Calculated properties

DFT (PBEsol) gives ordered Hf0.5Ti0.5GeSi (F222, orthorhombic) ((010)-plane biaxial strain: -1.6%) a DOS within ~0.2 eV of EF of 0.331 states/eV per atom, an energy relative to the unstrained structure of 10.18 meV atom⁻¹ and a mean in-plane stress σ∥ (positive = tensile) of -6.655 GPa. DFT (PBEsol) gives tungsten niobium oxide (WNbO4) (Cmmm, orthorhombic) ((001)-plane biaxial strain: +4.5%) a wavenumber of the lowest-lying optical phonon at the Brillouin zone centre (negative if imaginary) of 154.2 cm⁻¹. HSE06@PBE gives ordered Cd0.5Zn0.5S (R3m, rhombohedral) ((10-10)-plane biaxial strain: -0.5%) a computed energy band gap of 2.39 eV. PET-OMAD-S (machine-learned potential) predicts that TaVO5 (Pm) (at 15 GPa) has a volume per atom of 10.6 Å3/atom. In experiments on TaVO5 (Pnma) at ambient pressure, the volume is 16.19 Å³/atom (diffraction). WC predicts that TiSiO4 (P2, monoclinic) (under +3% shear between [100] and [001]) (remark: doubtful) has a CBM effective mass of 4.73 m_0. DFT (PBE) predicts that Zr3CN2 (C2/m, monoclinic) has an E_form of -1.50 eV atom⁻¹. DFT (PBE) gives cesium gold bismuth iodide (Cs2AuBiI6) (P4/mmm, tetragonal) (remark: doubtful) a DOS within ~0.2 eV of EF of 0.140 states/eV per atom. DFT (PBE) gives Bi2O2Te (I4/mmm, tetragonal) a DOS within ~0.2 eV of EF of 0.037 states/eV per atom, a Voigt–Reuss–Hill shear modulus of 33.55 GPa, an aggregate Young's modulus Y (VRH) of 86.78 GPa, a single-crystal elastic constant C11 of 131.8 GPa, a single-crystal elastic constant C12 of 63.80 GPa and a single-crystal elastic constant C13 of 40.51 GPa.